Simulation summary

Y8MgCd3Se16 (P-4m2) / r2SCAN+rVV10 / ρ_calc 4.90 g/cm3 / signed distance to the hull of all other phases (positive above) 5 meV per atom / atomization energy per atom 4.81 eV atom⁻¹
ThZrBi(001) surface (No. 139) / DFT (PBEsol) / E_surf 1.03 J m-2
TiFeCoSi (No. 166) / r2SCAN meta-GGA / net magnetization 0.00 μB/atom; vs experimental value: TiFeCoSi (F-43m): saturation moment per atom = 0.3108 μB (magnetometry)
IrSi2 (No. 225) / DFT (PBEsol) / modulus of rigidity 28 GPa / Young modulus 81 GPa